{"formula": "Bi2O2Se (bismuth oxyselenide)", "sg": "No. 139", "case": "uniaxial strain ε = +1.5% along [001]", "xc": "HSE06@PBE", "calculated band gap [eV]": 1.2}
{"formula": "AgAl", "sg": "No. 12", "case": "(100) in-plane biaxial strain of +0.5%", "lab value": "unstrained AgAl (R-3m): volume 17.18 Å³/atom (diffraction)", "xc": "EAM (force field)", "average volume per atom [Å³/atom]": 17}